{"compound": "ordered In0.5Ga1.5O3", "space_group": "R-3, rhombohedral", "system": "R-3 atomic arrangement with 12% mixed pairs", "method": "PBE+D3(BJ)", "remark": "doubtful: it includes the strain energy of another functional's geometry", "E_f [eV per atom]": -1.79}
{"compound": "rutile GeO2", "observed": "volume = 9.20 Å³/atom (diffraction)", "method": "PBE", "V/N [Å³/atom]": 9.8}
{"compound": "SiGe3O8", "space_group": "Immm", "system": "at 4.5 GPa", "method": "PBEsol", "V/N [Å³/atom]": 8.9}
{"compound": "FeCo2Ni", "space_group": "C2/m", "method": "PBEsol", "DOS near EF (about ±0.2 eV) [states/eV per atom]": 1.087, "average vF [10⁵ m/s]": 2.635, "spin polarization around the Fermi energy [%]": -70.99, "maximum spin magnetic moment on a single atom [μB]": 2.597}
{"compound": "Sr2ZrSnO6", "space_group": "I4/m, tetragonal", "system": "-2% isotropic strain within the (110) plane", "method": "rigid-ion Morse (force field)", "elastic strain energy [meV atom⁻¹]": 13.39, "direction-averaged in-plane stress σip (positive for tension) [GPa]": -8.161}
{"compound": "rock-salt CsCl", "system": "uniaxial strain ∥ [111]: -0.5%", "observed": "unstrained CsCl (Fm-3m): volume = 43.24 Å³/atom (diffraction)", "method": "CHGNet 0.3.0 (machine-learned potential)", "V/N [Å³/atom]": 45.0}
{"compound": "hexagonal close-packed Mg", "observed": "volume = 23.24 Å³/atom (diffraction)", "method": "CHGNet 0.3.0 (machine-learned potential)", "V/N [Å³/atom]": 22.8}
{"compound": "Li3PS2Se2", "space_group": "Fmm2", "method": "LDA", "remark": "doubtful: it relaxed to a cell whose proportions differ from the given one's by over 8%", "V/N [Å³/atom]": 18.0}
{"compound": "Ca4P2O", "space_group": "I4/mmm, tetragonal", "system": "+0.75% isotropic strain within the (110) plane", "method": "LDA", "remark": "without LO-TO splitting", "highest optical phonon frequency at Γ [cm^-1]": 482}
{"compound": "HfTaN2", "space_group": "P-6m2", "system": "at 4 GPa", "method": "PBEsol", "V/N [Å³/atom]": 10.7}
{"compound": "AlBAs2", "space_group": "Cm, monoclinic", "system": "+1% isotropic strain within the (001) plane", "method": "PBEsol", "maximum first-shell bond length around arsenic [Å]": 2.616, "strain along the (001) plane normal [%]": -0.624}
{"compound": "ScNb3", "space_group": "P2/m", "system": "-2% uniaxial strain along [100]", "method": "PET-OMat-S (machine-learned potential)", "elastic strain energy [meV atom⁻¹]": 2.131, "σ (uniaxial, tension positive) [GPa]": -1.886}
{"compound": "HgSnSeTe", "space_group": "Ima2, orthorhombic", "system": "using the CdSnSeTe cell parameters", "method": "r2SCAN", "mean nearest-neighbour distance [Å]": 2.843, "average distance from the Hg site to its 4 nearest neighbors [Å]": 2.831}
{"compound": "sinoite (Si2N2O)", "system": "-2% isotropic strain within the (010) plane", "method": "PBEsol", "elastic strain energy [meV atom⁻¹]": 9.458, "direction-averaged in-plane stress σip (positive for tension) [GPa]": -6.315}
{"compound": "BaPbZrHfO6", "space_group": "P4mm, tetragonal", "system": "at p = 5 GPa", "method": "r2SCAN", "unit-cell edge length a [Å]": 4.123, "unit cell dimension c [Å]": 8.270, "volumetric mass density [g/cc]": 8.392, "mean nearest-neighbour distance [Å]": 2.200, "average distance from the Hf site to its 6 nearest neighbors [Å]": 2.055}
{"compound": "Nb3VC2N2", "space_group": "Cm, monoclinic", "system": "uniaxial strain ∥ [001]: +1%", "method": "r2SCAN", "calculated band-gap energy [eV]": 0.00}
{"compound": "ordered W0.5Mo0.5Se2", "space_group": "P-6m2, hexagonal", "method": "rev-vdW-DF2", "G_Hill [GPa]": 36.41, "Young's modulus (Voigt–Reuss–Hill average) [GPa]": 87.89, "stiffness matrix element C11 [GPa]": 184.0, "stiffness matrix element C12 [GPa]": 39.92, "stiffness matrix element C13 [GPa]": 11.68}
{"compound": "BaMg2Sb2", "space_group": "Cmc2_1, orthorhombic", "method": "PET-OMat-S (machine-learned potential)", "E_f [eV per atom]": -0.68}
{"compound": "rock-salt VC", "space_group": "Fm-3m", "method": "LAK", "DOS near EF (about ±0.2 eV) [states/eV per atom]": 0.546, "average vF [10⁵ m/s]": 4.872}
{"compound": "LiAgF3", "space_group": "R3c, rhombohedral", "method": "PBE", "E_f [eV per atom]": -1.83}
{"compound": "Fe6CoPdNi2", "space_group": "P4mm, tetragonal", "system": "uniaxial strain ∥ [100]: -1.5%", "method": "PBEsol", "unit cell dimension c [Å]": 16.68, "volumetric mass density [g/cc]": 9.006, "mean nearest-neighbour distance [Å]": 2.461, "shortest center-to-vertex distance in the Co coordination polyhedron [Å]": 2.392, "maximum first-shell bond length around cobalt [Å]": 2.626, "average transverse strain [%]": 0.605}
{"compound": "4H-SiC", "system": "initial space group P63mc", "method": "r2SCAN", "remark": "doubtful: it includes the strain energy of another functional's geometry", "structural energy difference relative to the R3m form [meV atom⁻¹]": 0.06}
{"compound": "La2FeHfS6", "space_group": "Fm-3m, cubic", "method": "PBEsol", "minimum optical phonon frequency ω_min at the Γ point (imaginary modes negative) [cm^-1]": -171.7}
{"compound": "Cs2SnClI5", "space_group": "I4mm, tetragonal", "system": "at p = 2 GPa", "method": "PET-OMat-S (machine-learned potential)", "remark": "without LO-TO splitting", "highest optical phonon frequency at Γ [cm^-1]": 247}